[r²SCAN+rVV10] In1 Se1 (space group Pnnm): volume = 26.5 Å³ per atom
[r²SCAN+DMFT at 600 K] Na1 O2 Ru1 (space group C2/m): resistivity's change with a tenth of the assumed scattering rate = 33 %, paramagnet's electronic thermal conductivity at 600 K by DMFT = 1.5 W/(m K)
[DFT-r2SCAN] Ca1 Sc1 Tl1 (space group P63/mmc): shear modulus = 36 GPa, Young's modulus = 86 GPa
[DFT-r2SCAN] Mn1 Ru3 (space group P63/mmc): net magnetic moment = 0.29 μB per atom
[HSEsol, of the electrons alone, at long wavelengths] Ag2S3 (space group Fdd2): birefringence = 0.458, refractive index = 2.395
[DFT-r2SCAN] Ga2 La3 Zn1 (space group P-3m1), (11-20) surface: work function = 2.87 eV
[DFT-HSE06] Bi1 O4 Sc1 (space group Cmmm): theoretical band gap = 1.73 eV
[DFT-r2SCAN] Al1 Rh1 Sc2 (space group Fm-3m), (1 1 1) surface: surface energy = 1.30 J/m²
[PBEsol, with HSE06's band energies] sulvanite-type Cu3TaTe4: acoustic phonons' share of the electrons' resistance, to the nearest 5% = 5 %, momentum relaxation time of electrons = 49 fs, electron mobility from full matrix elements, along the best axis = 58 cm²/(V s), size of the Seebeck coefficient with 10¹⁸ electrons per cm³, by that model = 580 μV/K, electrons' density-of-states mass on HSE06's bands = 3.08 mₑ, weighted electron mobility, the mobility times the density-of-states mass to the power 3/2 = 310 cm²/(V s)
[DFT-r2SCAN] ScCo2Sn (space group Fm-3m): bulk modulus = 127 GPa
[Meep, on r²SCAN+D4] S3 Sb8 (space group R-3m): wire-grid extinction ratio at 248 nm = 22.4 dB, wire-grid transmittance at 248 nm = 51 %
[DFT-r2SCAN] Al2 O5 Sn1 (space group P-1): density = 4.96 g/cm³, energy above competing phases = 128 meV/atom, cohesive energy = 5.72 eV/atom
[Boltzmann equation in r²SCAN, with Nd's mass set to 45] Ga1 Nd3 Te2 (space group C2/m), temperature: 300, mass of: Nd, mass: 45.0 (remark: without scattering by electrons; metallic, and in good metals electrons carry most of the heat; the lattice part leaves out scattering by electrons, so may be too high): mean lattice thermal conductivity at 300 K by the Boltzmann equation in r2SCAN, with one element's mass changed = 9.86 W/(m K), lattice thermal conductivity in its best direction at 300 K by the Boltzmann equation in r2SCAN, with one element's mass changed = 10.61 W/(m K), lattice thermal conductivity in its worst direction at 300 K by the Boltzmann equation in r2SCAN, with one element's mass changed = 9.24 W/(m K), ratio of the best direction's lattice thermal conductivity to the worst's at 300 K by the Boltzmann equation in r2SCAN, with one element's mass changed = 1.15, mean lattice thermal conductivity with one isotope of each element at 300 K by the Boltzmann equation in r2SCAN, with one element's mass changed = 10.23 W/(m K), lattice thermal conductivity along a at 300 K by the Boltzmann equation in r2SCAN, with one element's mass changed = 10.45 W/(m K)
[DFT-r2SCAN] S1 Sc5 Se4 (space group I4/m), (3 1 0) surface: surface energy = 0.53 J/m²
[Allen and Dynes's formula (on r²SCAN's linear response, with PBEsol's spin-orbit correction)] In1 Ir2 Sr2 (space group C2/c): superconducting temperature by isotropic Eliashberg theory = 0.3 K, coherence length without defects in r2SCAN, with any correction for spin-orbit coupling = 675 nm
[DFT-r2SCAN] As2 Mn1 O6 (space group P-31m), (10-12) surface: ionization potential = 5.71 eV
[DFT-r2SCAN] Cu7 Ga3 La2 (space group P2/m): phonon-limited resistivity at 300 K along the best direction in r2SCAN = 20.26 μΩ cm
[Boltzmann equation in the hybrid HSE06] monoclinic Gd2MoO6: share of the lattice thermal conductivity that is tunnelling between modes at 300 K by the Boltzmann equation in HSE06 = 23.15 %, mean width of the phonons, as a share of their frequency, at 300 K by the Boltzmann equation in HSE06 = 2.66 %
[Boltzmann equation in r²SCAN] Ca1 O6 Sn1 Te1 (space group P312): share of the lattice thermal conductivity that is tunnelling between modes at 300 K by the Boltzmann equation in r2SCAN = 1.41 %, ratio of the best direction's lattice thermal conductivity to the worst's at 300 K by the Boltzmann equation in r2SCAN = 2.41, lattice thermal conductivity in its worst direction at 300 K by the Boltzmann equation in r2SCAN = 5.20 W/(m K), mean width of the phonons, as a share of their frequency, at 300 K by the Boltzmann equation in r2SCAN = 0.91 %, mean lattice thermal conductivity in r2SCAN at 300 K = 10.1 W/(m K)
[DFT-r2SCAN] Ir1 O5 Ra2 (space group Pnma), (0 0 1) surface: ionization potential = 3.14 eV
[r²SCAN+U] alpha-Fe2O(PO4): largest atomic moment = 3.89 μB, magnetisation = 0.00 T, lead of parallel spins over the best other order = -81 meV per magnetic atom [expt.: ordered moment = 4.22 μB (for Fe, the larger of two iron sites, at 12.1 K)]
[DFT-r2SCAN] Dy1 Fe10 V2 (space group Immm) (remark: 4f moments left out): largest atomic moment = 2.87 μB, magnetisation = 1.33 T, size of the spin polarisation at Fermi level = 22 % [expt.: Dy1 Fe10 V2 (phase not stated): saturation moment per atom = 0.518 μB (5 K)]
[DFT-HSE06] Mg3MoO6 (space group R3): theoretical band gap = 3.99 eV
[DFT-r2SCAN] Hf3 N1 Zr1 (space group Cm): bulk modulus = 137 GPa
[DFT-r2SCAN] H8 Li3 N4 Na1 (space group I-4): electronic permittivity by r2SCAN = 2.53
[DFT-r2SCAN] Co1 Ga4 Sr1 (space group Pmma): shear modulus = 40 GPa, Young's modulus = 100 GPa
[DFT-r2SCAN] B1 Gd1 N2 (space group R-3c): theoretical band gap = 2.71 eV
[r²SCAN, without spin-orbit coupling, over all directions] Al1 Ga1 Sb2 (space group P-4m2): mean electron effective mass = 0.14 electron masses
[r²SCAN+D4, with independent particles] 1T-HfTe2: film's extinction coefficient k at 248 nm = 1.78, film's refractive index n at 248 nm = 2.54
[DFT-HSE06] YInO3 (space group P63cm), temperature: 300: lattice thermal conductivity along c at 300 K by the Boltzmann equation in HSE06 = 12.17 W/(m K)
[r²SCAN, with HSE06's ε∞] Ca3 O6 V1 (space group Cmc21): highest vibration at Γ, with the longitudinal shift = 887 cm⁻¹, static birefringence = 1.17
[DFT-r2SCAN] B2 Cr1 O6 Y1 (space group R-3): theoretical band gap = 3.23 eV